Computed values

## Ca₂GeSb₂ [Cmc2₁]
r2SCAN meta-GGA results
volume: 29 Å³ per atom

## Sc₃C₂ [P3̄m1]
OFR2 results
volume: 16 Å³ per atom

## TiPt₂S₂Se₄ [P3m1], at p = 1.5 GPa
DFT-LDA results
density of states within about 0.2 eV of the Fermi level: 0.300 states/eV per atom

## HfRuIn₅ [P4/mmm]
DFT (PBEsol) results
density of states within about 0.2 eV of the Fermi level: 0.437 states/eV per atom
shear modulus (Hill average): 37.12 GPa
Young's modulus (Hill average): 98.94 GPa
elastic constant C11: 151.6 GPa
elastic constant C12: 57.33 GPa
elastic constant C13: 81.48 GPa

## W2Mo2CrC5 [Amm2], -4.5% biaxial strain in the (001) plane
PET-OMat-S (machine-learned potential) results
energy relative to the unstrained cell: 115.1 meV/atom
mean in-plane stress, positive in tension: -43.24 GPa

## SnSb2Se2Te2 [I-4m2]
MN15-L results
remark: doubtful
density of states within about 0.2 eV of the Fermi level: 0.244 states/eV per atom

## VNi₂Si₃ [Fmmm]
PBEsol+SOC results
density of states within about 0.4 eV of the Fermi level: 0.496 states/eV per atom
largest spin moment on one atom: 0.556 μB
largest orbital moment on one atom, in size: 0.006 μB

## WCo₇ [Fm3̄m]
PET-OMat-S (machine-learned potential) results
formation energy: 0.1 eV per atom

## MgFe2O4 [Imma]
r2SCAN meta-GGA results
shear modulus (Hill average): 82.34 GPa
Young's modulus (Hill average): 214.9 GPa
largest spin moment on one atom: 3.919 μB
Poisson's ratio (Hill average): 0.305
longitudinal speed of sound in a polycrystal: 8.010 km/s
measured: MgFe2O4 (alloy, Fd-3m): shear modulus 80.1 GPa (ultrasonics at 300 MPa); MgFe2O4 (spinel, Fd-3m): ordered moment 3.89 μB (for Fe, Fe3+ on tetrahedral A site, 14 mol% Mg on A sites, neutron diffraction)

## RuRhCo₂Al₄ [I4/mmm], under biaxial strain of -0.75% in the (001) plane
DFT-LDA results
density of states within about 0.2 eV of the Fermi level: 0.280 states/eV per atom

## BaSrHf₂O₆ [P4/mmm]
DFT (PBEsol) results
volume: 14 Å³ per atom

## Ca₃Cu₂Cd₂P₄ [P3̄m1]
DFT-LDA results
calculated band gap: 0.2 eV

## LiAs₃O₈ [C2/m], +3% equibiaxial strain in (001), other strain components zero
r2SCAN meta-GGA results
mean electron effective mass: 0.52 electron masses

## Pb₂SnZnTe₄ [Pm]
HSE06 hybrid DFT results
calculated smallest direct gap: 1.554 eV
median energy of the optical transitions: 3.749 eV

## Cu3Sn4 [P-3m1]
r2SCAN meta-GGA results
volume: 20 Å³ per atom

## KNaSrCaI₆ [R3], +2% [112̄0] uniaxial strain
SevenNet-l3i5 (machine-learned potential) results
energy relative to the unstrained cell: 0.561 meV/atom
uniaxial stress, positive in tension: 0.200 GPa